Simulation summary

With DFT (PBE), we obtain for Fe₅Co₂Ni₃ in P4/mmm an electronic density of states at the Fermi level N(E_F) of 0.880 states/eV per atom, a spin polarisation in the vicinity of the Fermi level of -61.36 % and a largest local spin magnetic moment μ_spin of 2.689 Bohr magnetons.

Calculations on FeCo₂Ni in P4/mmm ((100) biaxial strain, ε = +1%) with revTPSS yield a density of electronic states g(E) within roughly 0.2 eV on either side of the Fermi level of 0.807 states/eV per atom, an average Fermi velocity of 3.452 10⁵ m/s, a spin polarisation in the vicinity of the Fermi level of -62.66 % and a largest local spin magnetic moment μ_spin of 2.657 Bohr magnetons.

Calculations on In₆PAs₂Sb₃ in Cm ((100) biaxial strain, ε = -1%) with r2SCAN+rVV10 yield a density of electronic states g(E) within roughly 0.4 eV on either side of the Fermi level of 0.387 states/eV per atom.

Calculations on NbSi₄C₅ in I4̄m2 with SevenNet-0 (machine-learned potential) yield a volume of 11.2 A^3/atom.

With WC, we obtain for Cs₄PtPdC₄ in P3̄m1 an electron effective mass of 0.39 m₀.

Calculations on TiBiFe2O6 in R3 with PET-OMat-S (machine-learned potential) (remark: not the ground state) yield a volume of 12.2 A^3/atom.

Calculations on zinc-blende GaP in F-43m with DFT (PBEsol) (remark: without LO-TO splitting) yield a highest-frequency Γ mode without LO–TO splitting of 365 1/cm. When GaP (F-43m) is measured, the highest zone-centre phonon is 366 cm⁻¹ (300 K, infrared reflectivity).

Calculations on LuRhCo in Imma ((001) biaxial strain, ε = +3%) with DFT (r2SCAN) yield a magnetic moment of 0.58 μ_B/atom.

With DFT (r2SCAN), we obtain for rutile TiO₂ in P4₂/mnm a frequency of the lowest Γ-point optical mode (negative values denote imaginary frequencies) of 109.6 1/cm.

Calculations on SbGaN₂ in R3m with HSEsol yield a theoretical bandgap energy of 0.50 eV.

Calculations on Mg2Zn2S3Se in P3m1 (+1.6% biaxial strain in the (0001) plane) with DFT (PBEsol) (remark: without LO-TO splitting) yield a highest-frequency Γ mode without LO–TO splitting of 367 1/cm.

With DFT (PBEsol), we obtain for RuSi₂ in Fm3̄m (fixed CoSi₂ cell) an electronic density of states at the Fermi level N(E_F) of 0.652 states/eV per atom, an average Fermi velocity of 6.093 10⁵ m/s, a c11 of 343.5 GPa, a c12 of 382.1 GPa and a c44 of -36.91 GPa.